Calculated properties

Zn3Se2Cl2 [P-4m2]
functional: HSE
volume per atom: 25.4 Å3/atom

Li8Cr3Si6F6 [I4/mmm]
functional: r²SCAN
volume per atom: 10.4 Å3/atom

MgZn2As2 [P-3m1]
functional: HSEsol
volume per atom: 18.7 Å3/atom

Cs3Cu2NbTe4I2 [#121]
functional: r²SCAN
volume per atom: 48.5 Å3/atom

Mn2Fe2AsS [#63]
functional: r²SCAN
volume per atom: 15.2 Å3/atom

PrHf2F11 [#72]
functional: r²SCAN
volume per atom: 15.3 Å3/atom

BiInO3 [#161]
functional: HSE
volume per atom: 14.7 Å3/atom
expt.: BiInO3 (Pna21): volume 13.99 Å³/atom (diffraction)

Ti2Si2O7 [#12]
functional: r2SCAN+U
volume per atom: 11.1 Å3/atom

CuAu-ordered CuGaSe2
functional: HSE
volume per atom: 22.1 Å3/atom
expt.: CuGaSe2 (I-42d): volume 21.76 Å³/atom (293 K, diffraction)

CsDySb2Te5 [#62]
functional: r²SCAN
volume per atom: 37.9 Å3/atom

double perovskite Tl2NiMnO6
functional: r2SCANh
volume per atom: 10.8 Å3/atom

Ni5O8 [#186]
functional: r2SCAN+U
volume per atom: 9.6 Å3/atom

ZnS [#62]
functional: r2SCAN+D4
volume per atom: 20.6 Å3/atom
expt.: ZnS (8-layer polytype, P63mc): volume 19.71 Å³/atom (diffraction)

Li5AsO5 [#12]
functional: r²SCAN
volume per atom: 8.6 Å3/atom

Pd3PtHg4 [#139]
functional: r²SCAN
volume per atom: 17.5 Å3/atom

MgAl2O4 [#148]
functional: r²SCAN
volume per atom: 12.1 Å3/atom
expt.: MgAl2O4 (Fd-3m): volume 9.42 Å³/atom (diffraction)